Simulation summary

Calculations on FeNiB (No. 69) (uniaxial strain ε = -1.5% along [001]) with DFT (PBEsol) yield a cell volume per atom of 8.5 Å³ per atom. Calculations on MoP (P-6m2) with optB88-vdW yield an elastic constant C13 of 141.0 GPa, an elastic constant C33 of 473.3 GPa and an elastic constant C44 of 159.6 GPa. With optB88-vdW, we obtain for a nanosheet of Bi2OSe2 an ionisation energy of 5.48 eV. Calculations on YSc2In2N5 (No. 160) (biaxially strained by +1.6% in the (0001) plane) with DFT (LDA) yield an electron band mass of 0.36 m0. With DFT (PBE), we obtain for GeSi2 (No. 164) a hole effective mass (harmonic mean over directions) of 0.180 m0. With PET-OMat-S (machine-learned potential), we obtain for Ti6NbN7 (No. 166) a cell volume per atom of 9.8 Å³ per atom. Calculations on WMoTe4 (No. 187) with DFT (LDA) yield an electron band mass of 0.46 m0. Calculations on ZrTiSe4 (No. 10) (biaxially strained by +1.5% in the (100) plane) with PBE+D3(BJ) yield a computed band gap E_g of 0.00 eV. Calculations on periclase (MgO) with DFT (PBEsol) yield a hole effective mass (harmonic mean over directions) of 0.838 m0. With hybrid DFT (HSE06), we obtain for a nanosheet of In2SeS a computed band gap E_g of 2.72 eV. With MACE-MPA-0 (machine-learned potential), we obtain for Ag2AuSn (Fm-3m) a cell volume per atom of 19.6 Å³ per atom. With DFT (LDA), we obtain for Ga3AlN2P2 (No. 8) (shear strain of +2.25% between the [010] and [100] directions) an electronic density of states near the Fermi level (within about 0.2 eV) of 0.084 states/eV per atom. With DFT (PBE), we obtain for Cu2ZnSnS4 (I-42m) (+1.5% uniaxial strain along [001]) a total energy per atom referenced to zero strain of 0.693 meV/atom and a stress along the uniaxial loading direction (positive for tension) of 0.761 GPa. With DFT (PBE), we obtain for Hf9MoCr3Mn (No. 194) a cell volume per atom of 18.6 Å³ per atom. With DFT (PBEsol), we obtain for B4 MgS (input geometry: Cmc2_1, No. 36) a bulk modulus B_0 of 58 GPa. When MgS (Fm-3m) is measured, the bulk modulus is 78.9 GPa (powder, high-pressure equation of state). With DFT (PBE), we obtain for Rb3NaMg4F12 (No. 229) (biaxially strained by +1.5% in the (111) plane) an electron band mass of 0.50 m0. With DFT (LDA), we obtain for α-cristobalite SiO2 (No. 92) an energy per atom referenced to the C2221 structure of -0.77 meV/atom. Calculations on Pb2HfTiO6 (No. 123) with DFT (LDA) (remark: doubtful: it includes the strain energy of another functional's geometry) yield a formation energy from the elements of -2.82 eV atom⁻¹. With DFT (PBE), we obtain for Li2MnCo3O8 (No. 160) a mass per unit volume of 4.721 g/cm3, a ⟨d_NN⟩ of 1.861 Å, a lattice constant a of 5.675 Å, a cell parameter along the c axis of 14.13 Å and an average distance from the Mn site to its 4 nearest neighbors of 1.867 Å. Calculations on In3AlN4 (No. 8) ((001)-plane biaxial strain: +1.5%, cell clamped out of plane) with DFT (r2SCAN) yield a hole effective mass (harmonic mean over directions) of 0.269 m0, a total energy per atom referenced to zero strain of 6.356 meV/atom and an average in-plane stress (tensile positive) of 4.929 GPa. With DFT (PBE), we obtain for In2PSb (No. 115) (ordered, space group P-4m2, 67% unlike pairs) a cell volume per atom of 31.2 Å³ per atom. Calculations on MgZn3S3Te (P3m1) (+1.5% uniaxial strain along [11-20]) with MACE-MPA-0 (machine-learned potential) (remark: without LO-TO splitting) yield a highest Γ-point phonon frequency of 331 cm-1. With WC, we obtain for In4Sb3As (No. 215) a computed band gap E_g of 0.00 eV. Calculations on wurtzite ZnO (No. 186) (uniaxial [0001] strain of +1%, laterally clamped) with GW (G₀W₀@LDA) yield a computed band gap E_g of 2.14 eV. Experiment gives unstrained ZnO (P63mc) a band gap of 3.2 eV (bulk).